DFT results

TaNbC [P21/m] was studied in DFT-r2SCAN, where its volume per atom equals 14.0 Å³ per atom. The (101) surface plane of ZnAuF7 [Imma] was studied in r2SCAN+rVV10 (remark: from the mean of two faces 0.5 eV apart; a learned potential puts a cut that couldn't be used 0.09 J/m² lower), where its ionization energy (IE) calculated with a semilocal XC functional equals 9.91 eV and its electron affinity at the semilocal level equals 8.26 eV. CsGe2Ta8Te8 [C222] (spin polarization neglected) was studied in r2SCAN+rVV10, where its formation energy from the elements equals -0.51 eV per atom. Within DFT-HSE06, Mg7Cu8CdP8 [Pm] is found to have a calculated E_gap with SO coupling of 0.36 eV. The (0001) surface of Rh4Pd2Pt [R-3m] was studied in DFT-PBEsol, where its surface formation energy equals 1.59 J m-2. CsBiTe2 [P-3m1] was studied in r2SCAN+rVV10, where its formation energy from the elements equals -0.73 eV per atom. Within DFT-HSE06, chalcopyrite lithium aluminum telluride is found to have a calculated E_g^dir of 3.08 eV. K3Fe6Co18GeP14 [Cmm2] was studied in DFT-r2SCAN, where its maximum atomic magnetic moment μ_max equals 2.28 μB, its μ_0M_s equals 0.00 T, its magnitude of the spin polarisation of the Fermi-level density of states equals 0.00 % and its E(lowest non-FM order) − E(FM) equals -22 meV per magnetic atom. Experiment gives Al0.5Ga1.5O3 (alloy, monoclinic beta, C2/m) a band gap of 5.15 eV (film, XPS energy loss onset). Within DFT-HSE06, Ga3AlO6 [R-3] is found to have a calculated VBM–CBM gap of 5.31 eV. Within DFT-r2SCAN, Co2Ni2Pt5 [P4/mmm] is found to have a volume per atom of 13.6 Å³ per atom. Measurements on SiCl2 (C2/c) find a volume of 30.35 Å³/atom (293 K, diffraction). SiCl2 (silicon dichloride) [Cmcm] was studied in r2SCAN+rVV10, where its volume per atom equals 28.6 Å³ per atom. Within DFT-r2SCAN, the (11-20) surface plane of Sr3SiO5 (tristrontium silicate) [P63mc] is found to have a surface formation energy of 1.13 J m-2. Within r2SCAN+rVV10, In2Te2S [Imm2] is found to have a hydrogenic donor binding energy of 14.8 meV, a donor Bohr radius of 39.9 Å and an effective static dielectric constant seen by a point charge of 12.2. Gd2WO6 [P212121] was studied in r2SCAN, with faces that a learned potential relaxed and DFT didn't, where its nanoparticle formation energy ΔE_f at a size of 5 nm, using slab models relaxed only with a machine-learned interatomic potential equals -3.115 eV per atom. The (001) surface plane of Ti7C4Bi3 [Immm] was studied in DFT-PBEsol, where its workfunction equals 4.38 eV. N_{O} in Cu7GaAl6O14 [R-3] was studied in r2SCAN, against HSE06's band edges, where its acceptor level above the VBM equals 0.69 eV, its ionization energy of the deepest defect level, measured from the nearer band edge equals 0.69 eV, its acceptor PL peak energy equals 2.49 eV and its classical capture barrier height in the configuration coordinate diagram equals 9.22 eV. AlGeSe4 [I-42m] was studied in r2SCAN+rVV10, where its formation energy from the elements equals -0.48 eV per atom. Within DFT-r2SCAN, Hf3VC4 [C2/m] is found to have an incompressibility of 254 GPa. Within DFT-r2SCAN, Ta5Re2Pd [P4/mmm] is found to have a mass density of 17.27 g/cm3, an E_compound − E_competing phases of 132 meV per atom, a cohesive energy of 7.64 eV per atom and a Fermi-level density of states of 0.59 per eV per atom. NiSnO3 (nickel stannate) [R3c] was studied in DFT-HSE06, where its volume per atom equals 10.9 Å³ per atom. The (150) surface plane of Zn2Be3Te5 [Cmc21] was studied in DFT-r2SCAN, where its surface formation energy equals 0.30 J m-2. KSi18As6 [P-31m] was studied in DFT-r2SCAN, where its modulus of rigidity equals 16 GPa and its Young's modulus equals 42 GPa. The (010) surface plane of Ca3Y2Ge5 [Cmcm] (same orientation, cut at a different position) was studied in DFT-r2SCAN, where its surface formation energy equals 0.54 J m-2. Within RPBE, the (111) surface plane of HfZn3 [Pm-3m] (slab: large) is found to have a RPBE adsorption energy of H of -0.35 eV.